First-principles data

compound	space group	case	theory	result	measured
monoclinic ordered Ba$_{0.25}$Ca$_{0.75}$ZnGe	C2/m	-1.6% uniaxial strain along [001]	PBEsol	DOS within ~0.4 eV of E$_F$ 0.259 states/eV per atom; strain energy 2.258 meV atom⁻¹; σ (uniaxial, tension positive) -2.044 GPa	-
tetragonal ordered Zr$_{0.5}$Hf$_{0.5}$GeSb	P4mm	on the lattice of ZrNbGe2Sb2	HSE06	DOS within ~0.2 eV of E$_F$ 0.271 states/eV per atom	-
tetragonal ordered Mg$_{0.8}$Zn$_{0.2}$O	I4/mmm	+2.4% biaxial strain in the (001) plane	HSE06	calculated band gap 4.6 eV	-
orthorhombic NiSbSe	Pmn2$_1$	-	WC	calculated band gap 0.0 eV	-
high-pressure hexagonal Li$_2$CO$_3$	-	-	HSE06	volume per atom 8 A^3/atom	Li2CO3 (C2/c): volume 9.74 Å³/atom (diffraction)
rhombohedral GaCo$_3$Mg$_2$	R$\bar{3}$m	+2% biaxial strain in the (0001) plane	PBEsol+SOC	net magnetic moment μ 0.6 μ_B/atom	-
rhombohedral ordered Cd$_{0.25}$Hg$_{0.25}$Zn$_{0.5}$S	R3m	-4.5% uniaxial strain along [11-20], other dimensions held	HSE06	calculated minimum vertical band gap 1.599 eV; strain energy 14.87 meV atom⁻¹; σ (uniaxial, tension positive) -4.745 GPa	-
tetragonal CdPt$_2$Sc	I$\bar{4}$m2	on the lattice of ScPt2In	PBEsol	electrical resistivity at 300 K 11 μΩ-cm	-
rhombohedral ordered LiMg$_{0.5}$Zn$_{0.5}$H$_3$	R3	at 3 GPa	N12	total (electronic + ionic) dielectric constant 13	-
tetragonal RhMnHf$_2$	P4/mmm	-	r2SCAN	formation energy from the elements -0.6 eV/atom	-
orthorhombic ZrO$_2$	Pbca	-	r2SCAN	total (electronic + ionic) dielectric constant 22	ZrO2 (tetragonal, P42/nmc): static permittivity 26 (ceramic, 298 K, at 100 kHz)
cubic Hg$_3$CaF$_8$	Pm$\bar{3}$m	-	PBEsol	Voigt–Reuss–Hill shear modulus 21.30 GPa; isotropic Young's modulus in the Voigt–Reuss–Hill (VRH) scheme 59.60 GPa; Γ-point frequency of the computational cell's topmost phonon branch 370.3 1/cm; mixing energy relative to CaF$_2$ and HgF$_2$ in the Fm$\bar{3}$m structure 0.158 meV atom⁻¹; Poisson's ratio ν$_H$ in the Hill approximation 0.399; longitudinal acoustic velocity (polycrystalline average) 4.023 km s⁻¹	-